| compound | space group | system | theory | remark | result | experiment |
|---|---|---|---|---|---|---|
| ordered Sn0.5Si0.5O2 | P2, #3 | - | DFT-PBE | doubtful | directional harmonic mean hole mass ⟨1/mh*⟩⁻¹ 5.710 m_e | - |
| SnSi2O6 | C2, #5 | at 6 GPa | PET-OMat-S (machine-learned potential) | - | atomic volume 12.7 A^3/atom | - |
| YFe2 | P63/mmc | +1.5% biaxial strain in the (0001) plane | DFT-PBE | - | net magnetic moment μ 1.02 μ_B/atom | unstrained YFe2 (Fd-3m): saturation moment per atom = 0.9667 μB (4.2 K, saturation magnetization) |
| Cd2SSe | Cm | - | HSE06@PBE | - | calculated min. direct gap 1.617 eV | - |
| ordered NiSi0.25Ge0.75 | Pmn21, #31 | - | PET-OMat-S (machine-learned potential) | - | Hill shear modulus 54.11 GPa; isotropic Young's modulus in the Voigt–Reuss–Hill (VRH) scheme 143.8 GPa; polycrystalline Poisson's ratio ν (Hill average) 0.328; polycrystalline longitudinal sound velocity 5.306 km s⁻¹; polycrystalline shear wave velocity 2.682 km s⁻¹; elastic-constant Debye temperature TD 378.2 K | - |
| Mg2TiSnO6 | R3 | -3.6% biaxial strain in the (10-10) plane, other dimensions held | DFT-PBEsol | - | electron band mass 0.87 m_e | - |
| SiC | P63/mmc, #194 | - | RPBE | - | formation enthalpy 0.52 eV atom⁻¹ | SiC (β, cubic, F-43m): formation enthalpy = -65.3 kJ/mol (298 K) |
| WMo2Pt6 | C2/m | -0.8% uniaxial strain along [001] | EAM (force field) | - | strain energy per atom 0.403 meV per atom; uniaxial stress σ (positive in tension) -1.154 GPa | - |
| VS2 | P-3m1, #164 | +3.6% biaxial strain in the (0001) plane, other dimensions held | PBE+D3(BJ) | - | lowest optical-branch frequency at the BZ center (negative for an imaginary mode) 200.2 1/cm | - |
| NbTa5N6 | Imm2, #44 | -0.8% biaxial strain in the (001) plane | DFT-PBE | - | density of states N(E) averaged over approximately EF ± 0.4 eV 0.117 states/eV per atom; strain energy per atom 2.993 meV per atom; average of the two in-plane principal stresses (tension taken as positive) -5.128 GPa | - |
| Ni2Pt3IrFe2 | Pmmm, #47 | - | DFT-PBEsol | - | atomic volume 13.1 A^3/atom | - |
| HfSiC2 | P3m1 | - | DFT-r2SCAN | - | calculated band-gap energy 1.16 eV | - |